At the vdW-DF-C09 level, Ni3Zn3Ga (space group #166) shows an atomic volume of 13 Å^3/atom.
At the SevenNet-l3i5 (machine-learned potential) level, AlBiO4 (space group #65) shows an atomic volume of 12 Å^3/atom.
According to DFT (PBEsol), Hf3ZrSn2 (space group P-4m2) (-1% biaxial strain in the (001) plane) has an atomic volume of 22 Å^3/atom.
At the PET-MAD-S 1.6 (machine-learned potential) level, Mg5ZnS2Te4 (space group #156) (biaxially strained by +1.2% in the (0001) plane) shows an atomic volume of 29 Å^3/atom.
At the MACE-MPA-0 (machine-learned potential) level, Heusler MnCo2Si (space group #225) (biaxially strained by +3% in the (110) plane) shows an atomic volume of 11 Å^3/atom. Measurements on unstrained MnCo2Si (Fm-3m) find a volume of 11.09 Å³/atom (diffraction).
At the DFT (r2SCAN) level, Al4AsS3 (space group #139) (+2.4% strain applied along the [001] axis) shows an atomic volume of 18 Å^3/atom.
At the r²SCAN+rVV10 level, TiRuO3 (space group R-3) shows an atomic volume of 10 Å^3/atom.
According to AM05, In2Al2NAs3 (space group #156) has an atomic volume of 22 Å^3/atom.
At the DFT (r2SCAN) level, Sc6Bi2SbS3 (space group #12) (-1.6% strain applied along the [010] axis) shows an atomic volume of 22 Å^3/atom.
According to OFR2, TiRu3RhAl3 (space group #38) has an atomic volume of 13 Å^3/atom.
According to PET-OMat-S (machine-learned potential), SrCr2Sb2 (space group #164) has an atomic volume of 28 Å^3/atom.
According to MACE-MPA-0+D3(BJ) (machine-learned potential), ordered ZnSe0.5S0.25Te0.25 (space group #121) has an atomic volume of 23 Å^3/atom.